Crystal  Symmetry  Case  Functional  Calculated E_g [eV]  measured
C14H8S2  P21/c  on the lattice of C14H8Se2  DD-r²SCANH  4.7  unstrained C14H8S2 (P21/c): optical gap 3.25 eV (powder, absorption edge in diffuse reflectance)
trigonal In5GaP6  P3m1, trigonal  (0001)-plane biaxial strain: +1%  HSE06@PBE  1.1  -
tetragonal Mg5Se4Te  I4/m, tetragonal  -  QSGW  3.0  -
trigonal Al2CuInO5  P3m1, trigonal  at the lattice parameters of Sc2CuInO5  TASK  0.0  -